Simulation summary

1. InAlS3 (C2/m): GW (G0W0 from PBEsol) calculated direct band gap 2.832 eV
2. Ti3Zn2Ga (P4/mmm): HSE06 calculated electronic band gap 0.00 eV
3. Y2Cu2P3 (P-1), neutral vacant P site (4-fold site), supercell size: 28 atoms: r2SCAN near-Fermi-level density of states (DOS, window half-width ≈ 0.4 eV) 0.182 states/eV per atom
4. Ba2PdSn6 (P-3m1), (10-10) surface, 11.9 Å film: PBEsol electron work function 2.97 eV
5. Pd2CuSn (P4/mmm), neutral Sn-on-Cu antisite, 32-atom cell: r2SCAN average outward breathing displacement of the defect's nearest neighbours 0.055 Å, displacement d_max of the most displaced host atom 0.176 Å
6. ZrCr3Mo3P4 (P-6m2): SevenNet-l3i5 (machine-learned potential) volume per atom 14.1 Å^3/atom
7. Ba3TaN3 (Cmcm): PET-MAD-S 1.6+D3(BJ) (machine-learned potential) E_form -1.05 eV per atom
8. AgCu5Zn4 (P4/mmm): HSE06 near-Fermi-level density of states (DOS, window half-width ≈ 0.2 eV) 0.214 states/eV per atom
9. ZrTi4S10 (P-3m1), neutral O at an interstitial site, supercell size: 45 atoms: rVV10 near-Fermi-level density of states (DOS, window half-width ≈ 0.4 eV) 0.265 states/eV per atom
10. CeCoGe3 (I4mm), (100) surface, 8.5 Å film: PET-OMat-S (machine-learned potential) E_surf 0.96 J/m^2
11. NbWRuCo5 (Pmm2), neutral W antisite on the Nb site, supercell size: 32 atoms: r2SCAN+SOC near-Fermi-level density of states (DOS, window half-width ≈ 0.4 eV) 0.789 states/eV per atom
12. Ni5InTe (P4/mmm), neutral vacant Te site, supercell size: 28 atoms: r2SCAN near-Fermi-level density of states (DOS, window half-width ≈ 0.4 eV) 0.883 states/eV per atom
13. CaY3Bi4 (P2/c), (110) surface, 11.2 Å film: r2SCAN (remark: doubtful) near-Fermi-level density of states (DOS, window half-width ≈ 0.2 eV) 0.625 states/eV per atom
14. Ti5Si4 (P41212): r2SCAN+D3(BJ)-ATM near-Fermi-level density of states (DOS, window half-width ≈ 0.4 eV) 0.590 states/eV per atom
15. TeSe2, Cl substituting for Se in a sheet, 1 in 24: HSE06 calculated largest Eg near the Fermi energy 0.852 eV, calculated ε(lowest unoccupied) − ε(highest occupied) 0.000 eV
16. Ga2AlN3 (Cc), Mn incorporated on the Al sublattice, 1 out of 6: WC calculated largest Eg near the Fermi energy 1.029 eV, calculated ε(lowest unoccupied) − ε(highest occupied) 0.000 eV; vs experiment: Ga2AlN3 (alloy, P63mc): band gap 4.09 eV (film, photoluminescence peak)
17. NbP2 (C2/m), (010) surface, 9.7 Å film: LDA (remark: doubtful) electron work function 4.73 eV
18. HfTa4Nb2C7 (P-1): r2SCAN+SOC near-Fermi-level density of states (DOS, window half-width ≈ 0.4 eV) 0.287 states/eV per atom
19. RuCoAl (F-43m): PBEsol near-Fermi-level density of states (DOS, window half-width ≈ 0.4 eV) 0.946 states/eV per atom, spin polarization around the Fermi energy 1.02 %, maximum local spin moment 1.577 μB
20. Ga2Te5 (I4/m), Mo substituting for Ga, 1 in 8: vdW-DF2 calculated largest Eg near the Fermi energy 0.353 eV, calculated ε(lowest unoccupied) − ε(highest occupied) 0.000 eV; vs experiment: Ga2Te5 (I4/m): smallest direct gap 1.36 eV (film, optical absorption corrected for scattering)
21. YMn7O12 (Im-3), neutral vacant Mn site (4-fold site), 40-atom supercell, referenced to the pure elements: PBEsol (remark: not the ground state) energy of formation 1.63 eV
22. Zr2NbIn, (110) film, approximately 12 Å thick, with Al on the outermost In sites: PBEsol average nearest-neighbor distance ⟨dNN⟩ 2.891 Å, out-of-plane distance between the outermost atoms 9.895 Å, distance from a substituent to the closest unsubstituted atom of the slab 2.980 Å
23. AuCuIn4 (P4/mmm): r2SCAN lattice constant a 4.519 Å, c lattice constant 6.524 Å, ρ 8.973 g/cm³, average nearest-neighbor distance ⟨dNN⟩ 2.751 Å, average distance from Au to its 8 nearest neighbors 2.842 Å
24. Zn4AuP7 (P1), middle pair: r2SCAN+SOC (remark: doubtful: it includes the strain energy of another functional's geometry) pair binding energy (negative = bound) -0.427 eV